Simulation summary

compound; space group; method; remark; result; experiment
hydrophilite (calcium chloride); -; rev-vdW-DF2; -; volume 27.5 Å³/atom; volume = 28.09 Å³/atom (diffraction)
C15 Ru2La; -; BEEF-vdW, with its ensemble's spread; -; formation energy -0.14 eV/atom; -
wurtzite ZnO; P63mc; r²SCAN; -; volume 11.8 Å³/atom; volume = 11.90 Å³/atom (293 K, diffraction)
boron carbide; Cm; BLYP; -; electronic permittivity 6.77; -
barium chromate(V); R-3m; r²SCANh; in its own antiferromagnetic order; magnetic moment 0.00 μB/atom; -
gamma-titanium aluminide; -; SCAN; in its own antiferromagnetic order; magnetic moment 0.00 μB/atom; -
halite (table salt); -; vdW-DF2; -; formation energy -2.12 eV/atom; formation enthalpy = -411.15 kJ/mol (halite, 298 K)
Rh2TiSn; I4/mmm; PET-OMat (a learned potential that was trained on PBE), at its own relaxed structure and not DFT's; -; formation energy -0.72 eV/atom; -
M'-yttrium tantalate; -; LAK; -; volume 12.6 Å³/atom; volume = 12.21 Å³/atom (diffraction)
Cr5Si3; I4/mcm; LAK; in its own antiferromagnetic order; magnetic moment 0.00 μB/atom; -
Ba; Im-3m; vdW-DF2; -; "isotropic shear modulus 5.19 GPa; isotropic Young's modulus 13.2 GPa; isotropic Poisson's ratio 0.269; elastic constant C11 12.0 GPa; elastic constant C12 8.3 GPa; elastic constant C13 8.3 GPa"; shear modulus = 4.84 GPa, Young's modulus = 12.65 GPa (bcc), Poisson's ratio = 0.28 (bcc, polycrystal, derived from measured elastic moduli), C11 = 12.6 GPa (single crystal), C12 = 8 GPa (single crystal)
alpha-manganese arsenide; P6_3/mmc; r²SCAN; -; formation energy -0.45 eV/atom; formation enthalpy = -13.7 kcal/mol (298 K)
Ga4Bi2O9; Pbam; r²SCAN; -; cohesive energy 4.57 eV per atom; -
chromium(III) oxychloride; Pmmn; GGA-PBE; -; "lattice constant b 3.888 Å; lattice constant c 8.830 Å"; b = 3.864 Å (on the paper's own axes)
cobalt bromide; P-3m1; r²SCAN+D3; D3 may have made this false; bulk modulus 25 GPa; bulk modulus = 24.9 GPa
PdAg2O2; Immm; LAK; -; "lattice constant a 3.086 Å; lattice constant b 4.623 Å; lattice constant c 10.272 Å"; a = 3.008 Å (X-ray powder diffraction, on the paper's own axes)